DFT results

1. CuO (space group P63/mmc), at 2.5 GPa: DFT (PBEsol) crystal density 5.641 g cm⁻³, shortest interatomic distance involving Cu 1.828 Å [observed: CuO (C2/c) at ambient pressure: density 6.45 g/cm³ (298 K)]
2. orthorhombic Zn2Cd2Se3Te (space group Pmm2): DFT (PBE) crystal density 5.332 g cm⁻³, mean nearest-neighbour distance 2.570 Å, a-axis length 4.270 Å, b lattice parameter 8.593 Å, unit-cell edge length c 6.112 Å, avg. NN distance at the Zn site (4 neighbors) 2.555 Å
3. orthorhombic NbWCN (space group Pmm2): DFT (LDA) crystal density 12.17 g cm⁻³, mean nearest-neighbour distance 2.171 Å
4. Ca3TiCP2 (space group P-6m2): DFT (PBE) crystal density 2.570 g cm⁻³, mean nearest-neighbour distance 2.601 Å, a-axis length 3.796 Å, unit-cell edge length c 12.53 Å, avg. NN distance at the P site (6 neighbors) 2.823 Å
5. BaPbTi2O6 (space group Amm2): DFT (PBE) crystal density 6.695 g cm⁻³, mean nearest-neighbour distance 2.026 Å, a-axis length 7.891 Å, b lattice parameter 5.752 Å, unit-cell edge length c 5.862 Å, avg. NN distance at the Pb site (5 neighbors) 2.600 Å
6. fluorite-type PtIn2: DFT (PBE) crystal density 10.37 g cm⁻³, mean nearest-neighbour distance 2.806 Å, a-axis length 6.479 Å, avg. NN distance at the In site (4 neighbors) 2.806 Å [observed: density 10.94 g/cm³ (damiaoite), a = 6.35 Å (C1 (fluorite or antifluorite type))]
7. rhombohedral SbNiO3 (space group R3): DFT (PBE) crystal density 6.332 g cm⁻³, mean nearest-neighbour distance 2.059 Å, a-axis length 5.333 Å, avg. NN distance at the Ni site (3 neighbors) 2.065 Å
8. trigonal ScVF6 (space group P-31m): PBE+D3(BJ) crystal density 2.928 g cm⁻³, mean nearest-neighbour distance 1.975 Å, a-axis length 4.996 Å, unit-cell edge length c 5.507 Å, avg. NN distance at the F site (2 neighbors) 2.009 Å
9. Al4P3N (space group P-43m): DFT (PBEsol) crystal density 2.567 g cm⁻³, mean nearest-neighbour distance 2.121 Å, a-axis length 5.180 Å, avg. NN distance at the N site (4 neighbors) 1.991 Å
10. tetragonal ZnSe (zinc selenide) (space group P4_2/mnm): DFT (PBEsol) crystal density 5.070 g cm⁻³, mean nearest-neighbour distance 2.421 Å, a-axis length 6.868 Å, unit-cell edge length c 4.009 Å, avg. NN distance at the Se site (4 neighbors) 2.448 Å [observed: ZnSe (F-43m): density 5.26 g/cm³ (300 K)]
11. hexagonal Mo3NbS8 (space group P-6m2): PBE+D3(BJ) crystal density 5.023 g cm⁻³, mean nearest-neighbour distance 2.415 Å, a-axis length 3.186 Å, unit-cell edge length c 23.97 Å, avg. NN distance at the Nb site (6 neighbors) 2.441 Å
12. TaTiN (space group P31m): DFT (r2SCAN) crystal density 10.54 g cm⁻³, mean nearest-neighbour distance 2.114 Å, a-axis length 5.238 Å, unit-cell edge length c 4.828 Å, avg. NN distance at the Ti site (3 neighbors) 2.093 Å
13. cubic Ba2TiSnO6 (space group Fm-3m), +2.25% isotropic strain within the (110) plane: DFT (PBE) crystal density 6.277 g cm⁻³, mean nearest-neighbour distance 2.194 Å, shortest Ti–neighbor distance in the first coordination shell 2.003 Å, d_max from Ti to its first coordination shell 2.044 Å, ε_⊥ (normal to the (110) plane) -1.307 %
14. InGa3N4 (space group Amm2): DFT (PBE) crystal density 6.161 g cm⁻³, mean nearest-neighbour distance 1.991 Å, a-axis length 3.300 Å, b lattice parameter 6.618 Å, unit-cell edge length c 9.378 Å, avg. NN distance at the N site (4 neighbors) 2.028 Å
15. rhombohedral IrPt (space group R-3m): DFT (LDA) crystal density 22.50 g cm⁻³, mean nearest-neighbour distance 2.713 Å, a-axis length 2.734 Å, unit-cell edge length c 13.24 Å, avg. NN distance at the Pt site (12 neighbors) 2.724 Å
16. tetragonal NbI4 (niobium tetraiodide) (space group P4/mcc): DFT (PBE) crystal density 3.735 g cm⁻³, mean nearest-neighbour distance 2.950 Å, a-axis length 9.006 Å, unit-cell edge length c 6.585 Å, avg. NN distance at the I site (5 neighbors) 3.321 Å [observed: NbI4 (Cmc21): density 5.64 g/cm³]
17. cubic RbAlO2 (rubidium aluminate) (space group Fd-3m), +1.5% isotropic strain within the (110) plane: DFT (PBE) crystal density 3.516 g cm⁻³, mean nearest-neighbour distance 2.163 Å, shortest Al–neighbor distance in the first coordination shell 1.761 Å, d_max from Al to its first coordination shell 1.778 Å, ε_⊥ (normal to the (110) plane) -0.871 %
18. corundum-type titanium(III) oxide (space group R-3c): DFT (PBE) crystal density 4.525 g cm⁻³, mean nearest-neighbour distance 2.022 Å, a-axis length 5.105 Å, unit-cell edge length c 14.02 Å, avg. NN distance at the Ti site (6 neighbors) 2.051 Å [observed: density 4.49 g/cm³ (corundum), a = 5.149, c = 13.642 Å (corundum, 298 K)]
19. trigonal ReSSe (space group P-3m1): PBE+D3(BJ) crystal density 9.157 g cm⁻³, mean nearest-neighbour distance 2.434 Å, a-axis length 3.159 Å, unit-cell edge length c 12.48 Å, avg. NN distance at the Re site (6 neighbors) 2.471 Å
20. tetragonal HfSiO (space group P4/nmm): DFT (PBEsol) crystal density 9.696 g cm⁻³, mean nearest-neighbour distance 2.206 Å, a-axis length 3.263 Å, unit-cell edge length c 7.159 Å, avg. NN distance at the O site (5 neighbors) 2.336 Å
21. orthorhombic Pb4SSe3 (space group Pmmm): DFT (r2SCAN) crystal density 7.918 g cm⁻³, mean nearest-neighbour distance 3.045 Å, a-axis length 4.331 Å, b lattice parameter 6.133 Å, unit-cell edge length c 8.667 Å, avg. NN distance at the Pb site (6 neighbors) 3.065 Å
22. monoclinic In4S3Te3 (space group C2/m): r2SCAN+rVV10 crystal density 5.598 g cm⁻³, mean nearest-neighbour distance 2.667 Å, a-axis length 19.98 Å, b lattice parameter 3.965 Å, unit-cell edge length c 7.063 Å, lattice angle β of the conventional cell 95.95 °
23. cubic Mg4TeO7 (space group F-43m), -2.4% isotropic strain within the (001) plane: DFT (PBEsol) crystal density 3.571 g cm⁻³, mean nearest-neighbour distance 1.908 Å, shortest Te–neighbor distance in the first coordination shell 1.962 Å, d_max from Te to its first coordination shell 1.971 Å, ε_⊥ (normal to the (001) plane) 3.404 %
24. cubic perovskite potassium niobate, +0.75% isotropic strain within the (001) plane: DFT (PBEsol) crystal density 4.666 g cm⁻³, mean nearest-neighbour distance 2.163 Å, shortest K–neighbor distance in the first coordination shell 2.825 Å, d_max from K to its first coordination shell 2.839 Å, ε_⊥ (normal to the (001) plane) -0.256 % [observed: unstrained KNbO3 (cubic perovskite, Pm-3m): density 4.634 g/cm³ (calculated from crystal structure)]
25. rhombohedral BiAlO3 (space group R3m): PBE+D3(BJ) crystal density 7.277 g cm⁻³, mean nearest-neighbour distance 2.097 Å, a-axis length 3.179 Å, unit-cell edge length c 22.21 Å, avg. NN distance at the Bi site (4 neighbors) 2.232 Å [observed: BiAlO3 (perovskite, R3c): density 8.201 g/cm³ (from unit-cell volume)]
26. Sn2Pb3Si3 (space group P3m1): DFT (LDA) crystal density 6.583 g cm⁻³, mean nearest-neighbour distance 2.622 Å, a-axis length 4.358 Å, unit-cell edge length c 14.47 Å, avg. NN distance at the Pb site (4 neighbors) 2.711 Å
27. orthorhombic HfTiW2O10 (space group Pmm2): DFT (PBEsol) crystal density 7.232 g cm⁻³, mean nearest-neighbour distance 1.876 Å, a-axis length 3.768 Å, b lattice parameter 7.353 Å, unit-cell edge length c 6.249 Å, avg. NN distance at the Ti site (4 neighbors) 1.893 Å
28. TaSiCSn (space group Pmm2): DFT (PBEsol) crystal density 8.531 g cm⁻³, mean nearest-neighbour distance 2.130 Å, a-axis length 2.956 Å, b lattice parameter 3.063 Å, unit-cell edge length c 7.304 Å, avg. NN distance at the Ta site (2 neighbors) 2.682 Å
29. cubic IrAl3 (space group Pm-3m): DFT (PBEsol) crystal density 7.960 g cm⁻³, mean nearest-neighbour distance 2.721 Å, a-axis length 3.848 Å, avg. NN distance at the Ir site (12 neighbors) 2.721 Å
30. Sn3SSe2 (space group Cmmm): DFT (PBEsol) crystal density 5.915 g cm⁻³, mean nearest-neighbour distance 2.919 Å, a-axis length 5.888 Å, b lattice parameter 17.68 Å, unit-cell edge length c 5.890 Å
31. monoclinic AlTaO4 (aluminum tantalate) (space group C2/m): DFT (PBEsol) crystal density 6.376 g cm⁻³, mean nearest-neighbour distance 1.868 Å, a-axis length 12.17 Å, b lattice parameter 3.785 Å, unit-cell edge length c 6.459 Å, lattice angle β of the conventional cell 107.7 ° [observed: a = 12.135, b = 3.776, c = 6.449 Å (database entry for the structure in Z. Anorg. Allg. Chem. 596, on the paper's own axes); AlTaO4 (alumotantite, Pbcn): density 7.47 g/cm³]
32. rhombohedral C (carbon) (space group R-3): DFT (r2SCAN) crystal density 3.538 g cm⁻³, mean nearest-neighbour distance 1.490 Å, a-axis length 6.353 Å, unit-cell edge length c 3.871 Å, shortest interatomic distance involving C 1.475 Å [observed: C (hexagonal diamond (lonsdaleite, 2H), P63/mmc): density 3.52 g/cm³ (theoretical density from lattice constants)]